Ta5P3 (Pnma): calculated and measured properties

### Volume
| source | value | notes |
|---|---|---|
| experiment | 15.42 Å³/atom | diffraction |
| r2SCAN | 15.51 Å³/atom | calculated |